When HfTcSb [I4/mmm] is calculated with anisotropic Eliashberg theory in PBEsol, the anisotropic Eliashberg T_c is 0.3 K.

We ran anisotropic Eliashberg theory in PBEsol on MoBeB [P-6m2] and found that its anisotropic Eliashberg T_c is 0.1 K.

We ran anisotropic Eliashberg theory in PBEsol on SrMo2N2 [R-3m] and found that its anisotropic Eliashberg T_c is 9.7 K.

We ran anisotropic Eliashberg theory in PBEsol on IrPdBe2 [Fm-3m] and found that its anisotropic Eliashberg T_c is 0.0 K.

When ZrTe4 [P4/mcc] is calculated with anisotropic Eliashberg theory in PBEsol, the anisotropic Eliashberg T_c is 0.3 K.

Experiment gives PtBi2 (Pa-3) a superconducting temperature of 0.15 K (β). When pyrite-type PtBi2 is calculated with anisotropic Eliashberg theory in PBEsol, the anisotropic Eliashberg T_c is 0.0 K.

As measured, YPt2B2C (I4/mmm) has a superconducting temperature of 10 K (LuNi2B2C type). We ran anisotropic Eliashberg theory in PBEsol on YPt2B2C [I4/mmm] and found that its anisotropic Eliashberg T_c is 16.9 K.

We ran anisotropic Eliashberg theory in PBEsol on CaPtP [P-6m2] and found that its anisotropic Eliashberg T_c is 2.3 K.

Measurements on CaAlSi (C15 Laves, Fd-3m) find a superconducting temperature of 2.6 K (high-pressure synthesised phase). When CaAlSi [I41md] is calculated with anisotropic Eliashberg theory in PBEsol, the anisotropic Eliashberg T_c is 6.6 K.

When Mo3Tc (A15, Pm-3n) is measured, the superconducting temperature is 15 K. We ran anisotropic Eliashberg theory in PBEsol on Mo3Tc [Fm-3m] and found that its anisotropic Eliashberg T_c is 20.6 K.

We ran anisotropic Eliashberg theory in PBEsol on Na2Ag [I4/mcm] and found that its anisotropic Eliashberg T_c is 0.0 K.

Experimentally, Ba2Bi3 (Immm) has a superconducting temperature of 4.4 K. When Ba2Bi3 [Immm] is calculated with anisotropic Eliashberg theory in PBEsol, the anisotropic Eliashberg T_c is 3.6 K.